DFT results

CaGe2O5 [P-1], -2.25% biaxial strain in the (001) plane / GGA-PBEsol / average volume per atom 11.0 Å³ per atom; vs expt.: unstrained CaGe2O5 (P-1): volume = 11.35 Å³/atom (diffraction)
Ir7Ge2Si2 [P3m1] / PET-MAD-S 1.6 (machine-learned potential) / average volume per atom 15.1 Å³ per atom
Ba₃WO₆ (tribarium tungstate) [No. 225], pressurized to 15 GPa / GGA-PBEsol / average volume per atom 15.3 Å³ per atom
GaCu₂Ag [No. 123] / HSE12s / average volume per atom 14.3 Å³ per atom
SnSiO4 [F-43m] / HSE / average volume per atom 22.1 Å³ per atom
Lu₄ScCd₅ [No. 123] / PET-OMat-S (machine-learned potential) / average volume per atom 24.2 Å³ per atom
MnNiZn4Cd2 [P4/mmm] / GGA-PBEsol / average volume per atom 14.6 Å³ per atom
SrGeP2O8 [C2/m] / GGA-PBEsol / average volume per atom 12.2 Å³ per atom; vs expt.: SrGeP2O8 (C2/c): volume = 12.17 Å³/atom (293 K, diffraction)
WAs₂ (tungsten diarsenide) [No. 36], [001] axis strained uniaxially by -1% / GGA-PBEsol / average volume per atom 16.7 Å³ per atom
HfPt₂S₂Se₄ [No. 156], pressurized to 0.5 GPa / HSE06+D3 / average volume per atom 21.4 Å³ per atom
Y2PdMn3Al4 [P-4m2] / PET-OMat-S (machine-learned potential) (remark: doubtful: it relaxed to a cell whose proportions differ from the given one's by over 8%) / average volume per atom 18.1 Å³ per atom
ordered K₀.₅Rb₂.₅AgBr₂ [No. 12] / GGA-PBEsol / average volume per atom 40.9 Å³ per atom
U₂Ni₃Al [No. 194], [11-20] axis strained uniaxially by +0.8% / SevenNet-0 (machine-learned potential) / average volume per atom 15.1 Å³ per atom
α-ditantalum carbide / SCAN / average volume per atom 13.6 Å³ per atom; vs expt.: volume = 13.77 Å³/atom (293 K, diffraction)
A15 wolfram / GGA-PBEsol / average volume per atom 15.9 Å³ per atom; vs expt.: volume = 16.42 Å³/atom (diffraction)
CrFe₃S₄ [No. 215] / r²SCAN (remark: doubtful) / average volume per atom 19.7 Å³ per atom